DFT results

## elpasolite-type NaK2GaF6 (Fm-3m, No. 225)
MS1 results
formation energy from the elements: -2.84 eV atom⁻¹

## CoCu5 (P4/mmm)
PBEsol+SOC results
DOS within ~0.2 eV of E_F: 0.597 states/eV per atom
maximum site-projected spin moment: 1.620 Bohr magnetons
maximum absolute site-resolved orbital moment m_orb: 0.097 Bohr magnetons

## CaPt2BP (I4mm), on the lattice of CaCo2BP
DFT (r2SCAN) results
DOS within ~0.2 eV of E_F: 0.295 states/eV per atom
intraband plasma frequency ω_p (isotropic average): 4.972 eV
intraband plasma energy for polarisation parallel to the basal plane: 4.020 eV
intraband plasma energy for polarisation parallel to the c axis: 6.468 eV
ρ × λ (directional average): 13.47 10⁻¹⁶ Ω m²
basal-plane ρλ: 18.60 10⁻¹⁶ Ω m²

## TiNi2P2 (P-3m1)
DFT (r2SCAN) results
phonon-limited basal-plane resistivity at 300 K: 23.19 μΩ·cm
ρ_ph(300 K) along c: 19.04 μΩ·cm
electron-phonon coupling parameter: 0.534
conduction-electron mean free path at 300 K: 3.865 nm

## ordered Hf0.5Ti0.5PdCuAl (P-4m2, No. 115)
PET-MAD-S 1.6 (machine-learned potential) results
formation energy from the elements: -0.59 eV atom⁻¹

## BaAgN2 (P4/mmm, No. 123)
SevenNet-l3i5 (machine-learned potential) results
Voigt–Reuss–Hill shear modulus: 23.44 GPa
Hill-averaged Young's modulus: 62.65 GPa
single-crystal elastic constant C11: 91.49 GPa
single-crystal elastic constant C12: 76.20 GPa
single-crystal elastic constant C13: 36.89 GPa
single-crystal elastic constant C33: 97.35 GPa

## Hf2CuNi3Al2 (P-4m2, No. 115)
DFT (r2SCAN) results
phonon-limited basal-plane resistivity at 300 K: 39.30 μΩ·cm
ρ_ph(300 K) along c: 38.94 μΩ·cm
electron-phonon coupling parameter: 0.606
conduction-electron mean free path at 300 K: 3.414 nm

## Au2Al3 (P-3m1, No. 164)
DFT (PBEsol) results
intraband plasma frequency ω_p (isotropic average): 6.816 eV
intraband plasma energy for polarisation parallel to the basal plane: 7.020 eV
intraband plasma energy for polarisation parallel to the c axis: 6.388 eV
ρ × λ (directional average): 11.53 10⁻¹⁶ Ω m²
basal-plane ρλ: 11.02 10⁻¹⁶ Ω m²
product of resistivity and electron mean free path along the c direction: 12.71 10⁻¹⁶ Ω m²

## BaSiF6 (R-3m, No. 166)
HSE06+BSE results
exciton binding energy (lowest direct state): 1.652 eV
n_BSE(589 nm): 1.526

## InAlSe2Te (Cm, No. 8), (001)-plane biaxial strain: +1.6%
HSE06+D3(BJ) results
cell volume per atom: 25.1 Å³ per atom

## CsBrF2 (Pnnm), at 8 GPa
r2SCAN+D4 results
mean high-frequency relative permittivity: 2.923
orientationally averaged refractive index in the long-wavelength limit: 1.710

## CoTiNi2N (P4/mmm), on the lattice of CoPtNi2N
AM05 results
computed band gap E_g: 0.00 eV

## MnFe2Si (Fm-3m), +0.75% uniaxial strain along [001]
DFT (LDA) results
DOS within ~0.2 eV of E_F: 1.026 states/eV per atom
avg. Fermi velocity v_F: 1.318 10⁵ m/s
spin polarization near the Fermi level: 95.26 %
maximum site-projected spin moment: 2.272 Bohr magnetons

## AgCu2PS4 (Pmn21), +1.6% biaxial strain in the (001) plane, other dimensions held
DFT (PBEsol) results
strain energy per atom: 5.158 meV/atom
average in-plane normal stress (+ tensile, − compressive): 2.785 GPa

## InAl2PAs2 (P3m1, No. 156), uniaxial strain ε = +2% along [0001]
DFT (r2SCAN) results
mean transverse strain ε_trans: -0.405 %

## Sn3Se2I2 (C2/m, No. 12)
DFT (PBEsol) results
cell volume per atom: 33.4 Å³ per atom

## MgLu3Y2 (P4/mmm)
AM05+U results
DOS within ~0.2 eV of E_F: 1.348 states/eV per atom

## ordered ZnS0.25Se0.25Te0.5 (P3m1, No. 156)
DFT (r2SCAN) results
computed direct band gap: 0.919 eV

## Nb5Mo (Cmmm, No. 65)
hybrid DFT (HSE06) results
DOS within ~0.4 eV of E_F: 0.949 states/eV per atom

## ordered ScTe0.5Se0.5 (P-6m2, No. 187), uniaxial strain ε = +3% along [0001]
DFT (r2SCAN) results
cell volume per atom: 23.2 Å³ per atom

## RbYS2 (R3m, No. 160)
TM results
cell volume per atom: 27.0 Å³ per atom
expt.: RbYS2 (R-3m): volume = 26.95 Å³/atom (302 K, diffraction)

## Hf2NiAl3 (R-3m)
DFT (r2SCAN) results
DOS within ~0.2 eV of E_F: 0.726 states/eV per atom

## Zr4CuGa (I422)
SCAN results
DOS within ~0.2 eV of E_F: 0.988 states/eV per atom

## fluorite-type FeSi2, (001)-plane biaxial strain: +2.4%
DFT (r2SCAN) results
DOS within ~0.2 eV of E_F: 0.828 states/eV per atom
avg. Fermi velocity v_F: 4.257 10⁵ m/s
strain energy per atom: 5.983 meV/atom
average in-plane normal stress (+ tensile, − compressive): 3.784 GPa